OFR2 run on Mn2AlPb (space group I4mm), on the lattice of Mn2AlGe finished: mean density of states in a window of roughly ±0.2 eV centred on EF = 0.576 states/eV per atom, average vF = 2.118 10⁵ m/s
EV93 run on YWN3 (space group Pm) finished: CBM effective mass = 0.31 m₀
AM05 run on pyrite-type silica finished: V/N = 7.4 Å³ per atom [experiment: SiO2 (P3221): volume = 12.55 Å³/atom (diffraction)]
DFT-r2SCAN run on MgCu2SnTe4 (space group I-4) finished: V/N = 30.0 Å³ per atom
DFT-HSE06 run on AlGeTe3 (space group P-31m) finished: computed E_gap = 1.66 eV
DFT-HSE06 run on LaScTa2O8 (space group C2) finished: computed direct band gap = 5.452 eV
optPBE-vdW run on Mg4TaPN6 (space group Cm) finished: harmonic mean of the directional hole effective masses = 1.717 m₀
PET-OMAD-S+D3(BJ) (machine-learned potential) run on AuPS2 (space group Cm) finished: incompressibility = 50 GPa
DFT-PBEsol run on Hf2WSi6 (space group C222) finished: V/N = 14.8 Å³ per atom
DFT (LDA) run on Sb2Se2Te (space group R3m), -3% [0001] uniaxial strain (remark: without LO-TO splitting) finished: ω_max(Γ) = 188 1/cm
DFT (LDA) run on Hf4AlC2As (space group P-6m2) finished: V/N = 15.6 Å³ per atom
DFT-r2SCAN run on Y3C (space group R-3m) finished: enthalpy of formation = -0.28 eV atom⁻¹
DFT (LDA) run on Sr2HgGe (space group I4/mmm) finished: V/N = 27.4 Å³ per atom
DFT-PBEsol run on LiCdP (space group F-43m), using the LiCdAs cell parameters finished: mean nearest-neighbor separation = 2.702 angstrom, average P-site bond length (8 nearest neighbors) = 2.702 angstrom
vdW-DF-cx run on zinc selenide (ZnSe) (space group P3m1), ε_biax = +2% in the (0001) plane finished: V/N = 24.1 Å³ per atom [experiment: unstrained ZnSe (F-43m): volume = 22.76 Å³/atom (diffraction)]
LDA+U run on cesium hexafluoroosmate(V) (CsOsF6) (space group R-3m) finished: largest atomic spin magnetic moment = 2.118 μ_B
DD-r2SCANH+SOC run on CsZnAs (space group Cmcm) finished: computed E_gap = 1.15 eV
DD-PBE0 run on GaO (space group Immm), +1.5% biaxial strain in the (001) plane finished: computed direct band gap = 3.186 eV
DFT-PBEsol run on Sc2Pt3Al (space group R-3m) finished: mean density of states in a window of roughly ±0.2 eV centred on EF = 0.515 states/eV per atom, isotropically averaged Drude plasma energy = 4.418 eV, free-carrier plasma energy in the ab plane = 3.297 eV, ωp ∥ c = 6.068 eV, orientation-averaged ρλ product = 13.20 10⁻¹⁶ Ω m², (ρλ)_ab = 23.36 10⁻¹⁶ Ω m²
DFT-r2SCAN run on LaAgCdSb2 (space group P3m1), +4.5% [11-20]/[1-100] shear strain finished: strain energy = 5.730 meV per atom, shear stress τ = 1.413 GPa
DFT-PBEsol run on antimony phosphate (SbPO4) (space group Cmcm) finished: enthalpy of formation = -1.91 eV atom⁻¹
MACE-MPA-0 (machine-learned potential) run on Fe3MoAl2 (space group P3m1) finished: G_Hill = 59.81 GPa, Hill-averaged Young's modulus = 161.3 GPa, maximum zone-centre vibrational frequency of the computational cell = 369.5 1/cm, enthalpy of mixing ΔH_mix from the P-3m1 end members Fe2Al and Mo2Al = 78.99 meV per atom, Poisson's ratio (Voigt–Reuss–Hill average) = 0.348, longitudinal sound velocity vl (polycrystalline) = 6.153 km/s
DFT-PBEsol run on CdZn4S2Te3 (space group Cm) finished: V/N = 25.2 Å³ per atom
PBE0 run on ZrSSe (space group P3m1) finished: computed E_gap = 2.00 eV [experiment: ZrSSe (alloy, P-3m1): band gap = 1.32 eV (optical absorption)]